DFT results

Mn3Ir13 (space group R-3m) was studied in DFT (r2SCAN), where its net magnetic moment μ equals 0.0 μB per atom.

WMo2N (space group P21/m) was studied in DFT (r2SCAN), where its D_calc equals 12.50 g/cc, its formation energy ΔE_cp relative to the most competing phases equals 37 meV/atom, its E_coh per atom equals 6.24 eV/atom and its DOS at the Fermi level equals 0.42 per eV per atom.

The (103) surface of NbMn2 (space group I4/mmm) was studied in r2SCAN+rVV10, where its surface energy per unit area equals 2.2 J/m2.

CoTi2Se4 (space group C2/m) was studied in DFT-PBEsol, where its highest magnetic moment on any atom equals 0.75 μ_B, its magnetisation μ_0M equals 0.00 T, its magnitude of the spin polarisation P at the Fermi energy equals 0.00 % and its E(lowest non-FM order) − E(FM) equals -7 meV per magnetic atom.

Within r2SCAN+rVV10, Cu3SF (space group P31c) is found to have a net magnetic moment μ of 0.0 μB per atom.

ScFeSi (space group P-62m) was studied in DFT (r2SCAN), where its formation energy from the elements equals -0.6 eV/atom.

Within DFT (r2SCAN), B2O3 (space group Cmc21) is found to have a G of 166 GPa and a Young's modulus of 370 GPa. As measured, B2O3 (amorphous) has a Young's modulus of 17.4 GPa (293 K). As measured, B2O3 (amorphous, glass) has a shear modulus of 6.7 GPa (ultrasonic).

Within DFT (r2SCAN), La4Ni3O10 (space group Cmce) is found to have a volume per atom of 12 Å^3/atom. When it is measured, the volume is 12.16 Å³/atom (diffraction).